First-principles data

compound & symmetry & system & theory & result & experiment \\
\hline
ruthenium rhodium nitride (Ru$_3$RhN) & Pm$\bar{3}$m & - & PBEsol & D(E) averaged from about 0.2 eV below to about 0.2 eV above E$_F$ 0.993 states/eV per atom & - \\
Sc3InAlN5 & R3m & - & PBE & formation energy -1.25 eV per atom & - \\
HfSi$_5$N$_8$ & R$\bar{3}$m & - & PBE0@PBE & computed smallest direct gap 3.919 eV & - \\
In$_2$GeSiO$_7$ & Cm & shear strain of +4.5% between the [001] and [010] directions & PBEsol & average nearest-neighbour interatomic distance 1.762 Å; min. O–1NN distance 1.613 Å; longest O–X distance (X = first-shell neighbor) 1.765 Å & - \\
tungsten niobium silicide (WNbSi$_2$) & R$\bar{3}$m & - & PET-OMat-S (machine-learned potential) & mean atomic volume 16.5 Å³/atom & - \\
cubic SrRuO3 & Pm-3m & at 2.5 GPa & LDA & magnetic moment 0.11 μ_B/atom & SrRuO3 (orthorhombic perovskite, Pnma) at ambient pressure: saturation moment per atom 0.28 μB \\
hafnium tantalum nickel silicide (Hf$_2$TaNiSi$_4$) & Pm & - & MACE-MPA-0 (machine-learned potential) & formation energy -0.54 eV per atom & - \\
C54-TiSi$_2$ & - & -3% biaxial strain parallel to (010) & PBE & a 4.663 Å; b-axis length 8.315 Å; c-axis length 8.302 Å; volumetric mass density 4.293 g/cc; average nearest-neighbour interatomic distance 2.473 Å; min. Ti–1NN distance 2.486 Å & TiSi2 (Fddd): a = 4.8, b = 8.268, c = 8.552 Å (diffraction, on the paper's own axes); unstrained TiSi2 (Fddd): density 4.07 g/cm³ \\
B11 AgTi & P4/nmm & +1.5% biaxial strain parallel to (001) & r2SCAN & D(E) averaged from about 0.2 eV below to about 0.2 eV above E$_F$ 0.391 states/eV per atom & - \\
barium lead titanium oxide (BaPbTi$_2$O$_6$) & Pm & -1.5% biaxial strain parallel to (001) & PBEsol & CBM effective mass 0.71 m_0 & - \\
Ag2CdMnCl6 & R3 & - & TPSS & magnetic moment 0.50 μ_B/atom & - \\
LiLa4AuO8 & Cmmm & +4.5% uniaxial strain along [001] & PET-OMat-S (machine-learned potential) & mean atomic volume 15.4 Å³/atom & unstrained LiLa4AuO8 (Cmmm): volume 14.80 Å³/atom (diffraction) \\
ThPt2Si2 & P4/nmm & -3% biaxial strain in the (001) plane & optB86b-vdW & mean atomic volume 17.6 Å³/atom & - \\
Bi$_2$MnSe$_2$Te$_2$ & R3m & - & PBE+D3(BJ) & mean atomic volume 27.8 Å³/atom & - \\
hafnium platinum sulfide (HfPt$_3$S$_8$) & C2/m & - & PBE+D3(BJ) & mean S-site bond distance (CN = 3) 2.439 Å & - \\
Chevrel-phase Mo$_6$BaS$_8$ & - & -1.5% biaxial strain parallel to (0001) & PBEsol & D(E) averaged from about 0.4 eV below to about 0.4 eV above E$_F$ 0.521 states/eV per atom; energy difference ΔE with respect to the unstrained lattice 3.531 meV atom⁻¹; avg. in-plane stress (+ = tension) -2.182 GPa & - \\
yttrium scandium oxide (YScO$_3$) & R$\bar{3}$c & - & PBEsol & CBM effective mass 0.65 m_0 & - \\
GeSi$_4$C & P3m1 & - & vdW-DF-cx & formation energy 0.36 eV per atom & - \\
La-Mn-In-Ga compound La$_{11}$Mn$_4$In$_5$Ga$_4$ & Cmmm & - & PBE & a 14.68 Å; b-axis length 21.91 Å; c-axis length 4.006 Å & - \\
Te$_3$MoO$_{12}$ & P4/m & - & PET-MAD-S 1.6 (machine-learned potential) & lowest zone-center optical phonon frequency (negative if imaginary) -142.8 cm^-1 & - \\
Cs2SnI6 & Fm-3m & - & SCAN & computed band gap 0.36 eV & - \\
Sb$_2$Te$_3$ & Pnma & - & PBE+D3(BJ) & a 12.49 Å; b-axis length 4.217 Å; c-axis length 12.02 Å; volumetric mass density 6.573 g/cc; average nearest-neighbour interatomic distance 2.911 Å; min. Te–1NN distance 2.855 Å & Sb2Te3 (rhombohedral, R-3m): density 6.5 g/cm³ \\
BaCO3 & R3m & - & PBE & mean atomic volume 16.2 Å³/atom & BaCO3 (Pnma): volume 15.23 Å³/atom (298 K, diffraction) \\
TaNbCN & P4/mmm & - & PBE & mean atomic volume 11.0 Å³/atom & - \\
titanium palladium nickel silicide (TiPd$_2$NiSi$_4$) & Pm & - & MACE-MPA-0 (machine-learned potential) & bulk modulus B$_0$ 132 GPa & - \\
yttrium aluminum gallium nitride (YAl$_2$GaN$_4$) & Cmmm & - & PET-MAD-S 1.6 (machine-learned potential) & formation energy -1.04 eV per atom & - \\
lithium manganese nickel oxide (Li$_3$MnNi$_4$O$_8$) & C2/m & - & PBE+U & magnetic moment 0.00 μ_B/atom & - \\
Ru-Ni-Al compound RuNiAl$_2$ & P4/mmm & - & PBEsol & D(E) averaged from about 0.2 eV below to about 0.2 eV above E$_F$ 0.350 states/eV per atom; mean Fermi speed 5.341 10⁵ m/s & - \\
zirconium titanium tungsten nitride (Zr$_3$Ti$_3$WN$_7$) & Cm & - & MACE-MPA-0 (machine-learned potential) & lowest zone-center optical phonon frequency (negative if imaginary) 26.12 cm^-1 & - \\
platinum palladium nickel silicide (PtPd$_2$Ni$_3$Si$_3$) & Pm & +2% biaxial strain parallel to (001) & MACE-MPA-0 (machine-learned potential) & mean atomic volume 13.3 Å³/atom & - \\
NaCl-type BaSe & - & - & r2SCAN & CBM effective mass 0.41 m_0 & - \\
scandium indium oxide (ScIn$_3$O$_6$) & P$\bar{3}$m1 & - & MACE-MPA-0 (machine-learned potential) & lowest zone-center optical phonon frequency (negative if imaginary) -75.06 cm^-1 & - \\